At the hybrid DFT (HSE06) level, the ordered Hf0.2Ti0.8C(110) surface (space group I4/mmm) (4.4 Å thick) (remark: doubtful) shows a density of states N(E) averaged over approximately EF ± 0.2 eV of 0.108 states/eV per atom. At the DFT-PBEsol level, the Ni4Pd3Co2(110) surface (space group C2/m) (10.2 Å thick) shows a surface energy γ of 2.42 J/m2. According to DFT (r2SCAN), the Ir8Fe3(100) surface (space group C2/m) (8.1 Å thick) has a magnetic moment of 0.96 μB per atom. According to DFT (LDA), BiMgBaF (space group P4/nmm) has a theoretical largest Eg near the Fermi energy of 0.953 eV and a theoretical occupied-unoccupied gap of 0.953 eV. As measured, it has a band gap of 0.9 eV (LaOAgS-type (1111) tetragonal, powder, diffuse reflectance).